First-principles data

SevenNet-l3i5 (machine-learned potential) run on Cu4RhTa (#216) finished: longitudinal speed of sound in a polycrystal = 4.858 km/s, transverse speed of sound in a polycrystal = 1.998 km/s, elastic Debye temperature = 288.0 K
DFT (r2SCAN) run on perovskite-type Mn4C (Pm-3m) (remark: doubtful) finished: lowest optical phonon at the zone centre (negative if imaginary) = 107.5 cm⁻¹
PBEsol+D3 run on CO2 (#136), at 0.5 GPa finished: volume = 13 Å³ per atom; vs experiment: CO2 (Pa-3) at ambient pressure: volume 14.82 Å³/atom (150 K, diffraction)
DFT (PBEsol) run on CrB-type NbB (Cmcm), +2.25% biaxial strain in the (001) plane finished: density of states within about 0.2 eV of the Fermi level = 0.264 states/eV per atom, mean Fermi velocity = 5.633 10⁵ m/s, energy relative to the unstrained cell = 19.41 meV/atom, mean in-plane stress, positive in tension = 11.99 GPa